Computed values

HgNO3 (R3m)
functional: revTPSS
density of states within about 0.2 eV of the Fermi level: 0.240 states/eV per atom

HgZn5STe5 (P3m1)
functional: Stillinger-Weber (force field)
elastic constant C44: 20.08 GPa
Poisson's ratio (Hill average): 0.339
longitudinal speed of sound in a polycrystal: 3.784 km/s
transverse speed of sound in a polycrystal: 1.869 km/s
elastic Debye temperature: 206.9 K

MgZnO2 (Pmm2)
functional: PET-MAD-S 1.6 (machine-learned potential)
shear modulus (Hill average): 44.72 GPa
Young's modulus (Hill average): 120.7 GPa

GaAlP2 (P-4m2), P = 3 GPa
functional: r²SCAN
remark: without LO-TO splitting
top optical phonon: 457 cm-1

TiWAs2 (Imm2), (010) in-plane biaxial strain of -0.5%
functional: PET-OMat-S (machine-learned potential)
volume: 16.6 Å³/atom

Sb2S3, sheet, -1% biaxial strain in its plane
functional: PET-OMAD-S+D3(BJ) (machine-learned potential)
energy relative to the unstrained cell: 1.214 meV/atom
mean in-plane stress, positive in tension: -0.792 N/m

hcp Co (P63/mmc), (0001) in-plane biaxial strain of -0.8%
functional: PBEsol
density of states within about 0.2 eV of the Fermi level: 0.834 states/eV per atom
spin polarisation near the Fermi level: -63.65 %
largest spin moment on one atom: 1.649 μB
energy relative to the unstrained cell: 2.324 meV/atom
mean in-plane stress, positive in tension: -4.368 GPa
lab value: unstrained Co (P63/mmc): ordered moment = 1.71 μB (powder, for Co)

HfTi3Si2Ge2 (Pm), P = 1.5 GPa
functional: PBEsol
lattice constant a: 5.080 Å
lattice constant b: 3.686 Å
lattice constant c: 6.619 Å
density: 7.015 g/cm³
mean distance to the nearest neighbour: 2.526 Å
shortest distance from Si to its first shell of neighbours: 2.468 Å

CuPt-ordered InGaAs2 (R3m)
functional: SCAN
remark: doubtful: it includes the strain energy of another functional's geometry
energy of formation: -0.32 eV/atom

KZnP (P63/mmc)
functional: PBE+D4
volume: 24.2 Å³/atom
lab value: volume = 24.48 Å³/atom (diffraction)

B2 LiAu
functional: PBEsol
remark: doubtful
volume: 14.7 Å³/atom

Mo6TlTe8 (R-3)
functional: WC
density of states within about 0.4 eV of the Fermi level: 0.411 states/eV per atom